DFT results

Mn3Pd2BiSb (Fd-3m); GGA-PBE; unit cell dimension a: 12.76 Å
NiAs-type IrSn (P63/mmc), +1.5% strain applied along the [1-100] axis; GGA-PBE; unit cell dimension a: 4.072 Å; unit cell dimension c: 5.642 Å; density: 12.90 g/cm³; mean NN distance: 2.728 Å; shortest bond length from Sn to its first coordination sphere: 2.728 Å; longest Sn–neighbour distance in the first coordination sphere: 2.734 Å; vs measured: unstrained IrSn (B8_1, P63/mmc): a = 3.98 Å
ScCoSi (Pnma), -1.5% strain applied along the [100] axis; GGA-PBEsol; unit cell dimension a: 6.293 Å; unit-cell edge length b: 3.958 Å; unit cell dimension c: 6.787 Å; density: 5.186 g/cm³; mean NN distance: 2.422 Å; shortest bond length from Sc to its first coordination sphere: 2.682 Å; vs measured: ScCoSi (Pnma): a = 6.401 Å (powder, Guinier X-ray diffraction, on the paper's own axes)
InGaSeTe (R3m), -2.4% biaxial strain parallel to (0001); PBE+D3(BJ); unit cell dimension a: 3.962 Å; unit cell dimension c: 25.26 Å; density: 5.674 g/cm³; mean NN distance: 2.631 Å; shortest bond length from Ga to its first coordination sphere: 2.614 Å; longest Ga–neighbour distance in the first coordination sphere: 2.648 Å